Compound; Space group; Case; Theory; Result; observed
RhAsSe; P213; (100) slab; r2SCAN; IP 5.14 eV; -
TlIn2GaO4(OH)4; P21; (001) slab; r²SCAN+rVV10; "semilocal ionization energy 7.30 eV; EA (semi-local DFT) 5.36 eV"; -
CsTi2Ir8Sb2; P4/mmm; -; r2SCAN; "rigidity modulus 66 GPa; Young's modulus of elasticity 159 GPa"; -
Ra2Ba2O(O2)3; Pmma; -; HSE06; calculated band gap 3.98 eV; -
K2AlICl4; Pbcm; -; r²SCAN+rVV10; "rigidity modulus 6 GPa; Young's modulus of elasticity 15 GPa"; -
Tl4V2O7 (thallium pyrovanadate); P-3m1; -; r2SCAN; mean atomic volume 18.3 Å³/atom; volume 18.17 Å³/atom (293 K, diffraction)
TaVO5; P2/c; -; r²SCAN+U+rVV10; bulk elastic modulus 139 GPa; -
NiCrO2; P21/m; -; r2SCAN; "rigidity modulus 62 GPa; Young's modulus of elasticity 167 GPa"; -